DFT results

Measurements on Au2S (Pn-3m) find a bulk modulus of 18.6 GPa (cubic cuprite-type, powder, 300 K, diamond-anvil cell synchrotron XRD).
Task: estimate the r²SCAN+rVV10 result for Au2S [Pn-3m].
Answer: bulk modulus 83 GPa

Task: estimate the DFT-r2SCAN result for indium monosulfide [#61].
Answer: bulk modulus 22 GPa

Q: What does DFT-r2SCAN give for K₄ZnGa₁₂P₁₀ [#217]?
A: The bulk modulus is 66 GPa.

Task: estimate the DFT-r2SCAN result for PbCuOSe [#129].
Answer: bulk modulus 30 GPa

Task: estimate the r²SCAN+rVV10 result for MgZnSi₂P₄ [#7].
Answer: bulk modulus 87 GPa

Q: What does r²SCAN+U give for HfMo2O5 [Cmcm]?
A: The bulk modulus is 162 GPa.

Q: What does DFT-r2SCAN give for LaNdZr₂O₇ [#74]?
A: The bulk modulus is 173 GPa.

Q: What does DFT-r2SCAN give for K₁₂MoO₆ [#148]?
A: The bulk modulus is 5 GPa.

Q: What does r²SCAN+rVV10 give for Sn₃Ge₄Si [#121]?
A: The bulk modulus is 63 GPa.

Task: estimate the r²SCAN+rVV10 result for InGa₄S₅ [#58].
Answer: bulk modulus 30 GPa

Task: estimate the DFT-r2SCAN result for Hf₂B₂C [#166].
Answer: bulk modulus 247 GPa

Task: estimate the DFT-r2SCAN result for Zr₂BeSiTe [#187].
Answer: bulk modulus 119 GPa

Q: What does r²SCAN+rVV10 give for CsNaSn2Sb2 [R3m]?
A: The bulk modulus is 26 GPa.

Task: estimate the r²SCAN+U result for Cs2MnO3 [Cmce].
Answer: bulk modulus 31 GPa

Task: estimate the r²SCAN+U result for Ti₂RuO₆ [#136].
Answer: bulk modulus 243 GPa

Task: estimate the DFT-r2SCAN result for CdAu₂SnS₄ [#12].
Answer: bulk modulus 62 GPa

Q: What does DFT-r2SCAN give for Y₂Ge₃ [#71]?
A: The bulk modulus is 80 GPa.

Task: estimate the DFT-r2SCAN result for V₂Mn₅Co₂Ga₃ [#107].
Answer: bulk modulus 114 GPa

Q: What does DFT-r2SCAN give for Ba5Nb2O9 [P63/mmc]?
A: The bulk modulus is 71 GPa.

Task: estimate the r²SCAN+rVV10 result for MgSnAs2 [P-4m2].
Answer: bulk modulus 56 GPa

Q: What does r²SCAN+U give for Ba₄SrFeW₂O₁₂ [#12]?
A: The bulk modulus is 112 GPa.

Task: estimate the DFT-r2SCAN result for ScNbC₂ [#194].
Answer: bulk modulus 231 GPa

Q: What does DFT-r2SCAN give for YHf₂Cu₂ [#139]?
A: The bulk modulus is 104 GPa.

Q: What does DFT-r2SCAN give for Ti4RuOs3 [P4/mmm]?
A: The bulk modulus is 254 GPa.

Task: estimate the r²SCAN+rVV10 result for MgSnTe₂ [#186].
Answer: bulk modulus 48 GPa

Q: What does r²SCAN+rVV10 give for Tm2Te3 [Fddd]?
A: The bulk modulus is 38 GPa.

Q: What does DFT-r2SCAN give for HfZrPt₂Ge₂ [#115]?
A: The bulk modulus is 160 GPa.

Q: What does r²SCAN+rVV10 give for Y₂ZnGaSiAsO₂ [#160]?
A: The bulk modulus is 98 GPa.

Q: What does DFT-r2SCAN give for Cu₂SCl [#164]?
A: The bulk modulus is 32 GPa.

Q: What does r²SCAN+rVV10 give for CaAl₂Sb₂ [#166]?
A: The bulk modulus is 51 GPa.

Task: estimate the DFT-r2SCAN result for AgFe₂Se₃ [#62].
Answer: bulk modulus 47 GPa

Task: estimate the DFT-r2SCAN result for Ag₆Zn₂Si [#44].
Answer: bulk modulus 102 GPa